formula & space group & expt. & functional & result \\
\hline
Ca2Hf3S8 & #12 & - & HSE06 hybrid DFT & theoretical band gap 2.45 eV \\
WPt & Amm2 & - & r2SCAN meta-GGA & resistivity times mean free path along worst axis 22.4 ×10⁻¹⁶ Ω m² \\
Ba2AgAl3Ge4 & #115 & - & r2SCAN meta-GGA & mean Bader charge (Ba) 1.24 e; mean Bader charge (Ag) -0.29 e; mean Bader charge (Al) 1.32 e; mean Bader charge (Ge) -1.54 e \\
chalcopyrite AgGaSe2 & I-42d & band gap = 1.83 eV & HSE06 hybrid DFT & theoretical band gap 1.44 eV \\
C5H6O4Zn & #13 & - & r2SCAN+rVV10 & electron mass (along b) 1.4 m_e; electron mass (along c) 7.4 m_e; electron mass (normal to the bc plane) 36 m_e \\
Tm4Mn4Sn7 & #139 & - & r2SCAN meta-GGA & elastic constant (C11) 143 GPa; elastic constant (C12) 47.4 GPa; elastic constant (C13) 31.2 GPa; elastic constant (C33) 133 GPa; elastic constant (C44) 42.9 GPa; elastic constant (C66) 51.0 GPa \\
Sr2AlGeP & #11 & - & r2SCAN+rVV10 & elastic constant (C44) 24.0 GPa; elastic constant (C55) 18.4 GPa; elastic constant (C66) 24.6 GPa; elastic constant (C15) 4.5 GPa; elastic constant (C25) -1.0 GPa; elastic constant (C35) 6.7 GPa \\
Zn2CrSbO6 & #11 & - & r2SCAN+U & energy above hull 93 meV/atom; density 6.49 g/cm³; formation energy with spin-orbit coupling -1.805 eV/atom \\